Experimentally, unstrained O3SiZn (C2/c) has a volume of 11.05 Å³/atom (diffraction). Calculations on O$_3$SiZn (Ibam, No. 72) (-1% uniaxial deformation along [001]) with DFT-r2SCAN yield an average volume per atom of 13.9 Å3/atom.
With r2SCAN+rVV10, we obtain for Cu$_3$Mo$_4$O$_{12}$Y (Im$\bar{3}$, No. 204) an average volume per atom of 10.6 Å3/atom.